DFT results

compound	symmetry	case	theory	remark	result	measured
RbCdGeAs2	P-1	-	PET-MAD-S 1.6 (machine-learned potential)	-	volume 28 Å³/atom	volume 27.30 Å³/atom (173 K, diffraction)
SnTiWTe6	#8	-	PET-OMat-S (machine-learned potential)	without LO-TO splitting	maximum zone-center phonon frequency (no LO-TO splitting) 257 cm-1	-
Al3InP4	#221	-	PET-OMat-S (machine-learned potential)	-	volume 18 Å³/atom	-
Be2RuPt	#123	-	PET-OMAD-S (machine-learned potential)	-	volume 11 Å³/atom	-
FePtNi	#156	+3% biaxial strain parallel to (0001)	optB86b-vdW	-	volume 13 Å³/atom	-
Eu4Sn2Si3Ge	#38	-	PBE+U	-	volume 26 Å³/atom	-
CrTiN2	#123	-	PW91	-	density of electronic states g(E) within roughly 0.2 eV on either side of the Fermi level 0.338 states/eV per atom; average Fermi velocity 5.415 10⁵ m/s; DOS spin polarization near EF -13.68 %; largest on-site spin moment 2.220 Bohr magnetons	-
NbCoAl2	#119	-	r2SCAN	-	density of electronic states g(E) within roughly 0.2 eV on either side of the Fermi level 0.693 states/eV per atom; average Fermi velocity 2.875 10⁵ m/s	-
NaCl (sodium chloride)	-	-	PBEsol	-	volume 22 Å³/atom	volume 22.43 Å³/atom (298 K, diffraction)
Ge2SbInTe5	#156	-2.4% biaxial strain parallel to (0001)	rVV10	-	volume 31 Å³/atom	-
C14 ZrCr2	-	-	PET-OMat-S (machine-learned potential)	-	formation energy from the elements 0.0 eV atom⁻¹	-
InGa3P3As	#8	ε_biax = -3% in the (001) plane, all other strains zero	HSE06@PBE	-	calculated Eg (direct) 1.926 eV	-
L10 NiFe	P4/mmm	-	r2SCAN	doubtful: it includes the strain energy of another functional's geometry	energy relative to the R-3m phase -91.90 meV atom⁻¹	-
WGeSi	#8	under uniaxial strain of +2% in the [010] direction	r2SCAN	-	density of electronic states g(E) within roughly 0.2 eV on either side of the Fermi level 0.110 states/eV per atom; E_strained − E_unstrained 7.173 meV atom⁻¹; σ_uniaxial (tensile > 0) 8.120 GPa	-
La2WO6	#121	-	HSE06@PBE	-	calculated Eg (direct) 6.082 eV	-
Ag3Cu3SnGe	Pmm2	-	PET-OMat-S (machine-learned potential)	-	lowest zone-centre optic mode frequency (negative when imaginary) 39.66 cm-1	-